Simulation summary

Formula & Symmetry & Case & Functional & Remark & Result & lab value \\
\hline
hcp Ag & - & hexagonal close-packed starting structure & SCAN & doubtful & average Fermi velocity 13.63 10⁵ m/s & - \\
TaAg & Cmmm & - & RPBE & - & density of states within about 0.2 eV of the Fermi energy 0.708 states/eV per atom; average Fermi velocity 5.457 10⁵ m/s & - \\
ordered Hf$_{0.5}$Ti$_{0.5}$IrSi$_{2}$ & Pm & +2% (001) biaxial strain & DFT-PBEsol & - & longest Si–neighbour distance in the first coordination sphere 2.797 Å; strain component in the direction normal to (001) -2.315 % & - \\
Cu$_{3}$AsP$_{2}$Cl$_{2}$ & Fmm2 & external pressure of 6 GPa & PET-OMAD-S (machine-learned potential) & - & mean atomic volume 17.3 Å³ per atom & - \\
AuSbSe$_{2}$ & P3m1 & - & DFT-PBEsol & - & mean atomic volume 28.5 Å³ per atom & - \\
CaCdO$_{2}$ & P4/mmm & +1.2% (001) biaxial strain & DFT-PBE & - & calculated band gap E$_{g}$ 0.26 eV & unstrained Cd0.5Ca0.5O (alloy, Fm-3m): optical gap 2.83 eV \\
ordered Si$_{0.5}$Ge$_{0.5}$ & R3m & -1% (11$\bar{2}$0) biaxial strain & DFT-HSE06 & - & calculated lowest direct band-gap energy E$_{dir}$ 1.413 eV & - \\
CuSnO$_{3}$ & R32 & - & SevenNet-l3i5 (machine-learned potential) & doubtful: the cell is unstable against strain in DFT & C$_{11}$ 206.6 GPa; C$_{12}$ 163.2 GPa; C$_{13}$ 113.1 GPa; C$_{33}$ 212.2 GPa; C$_{44}$ -6.85 GPa & - \\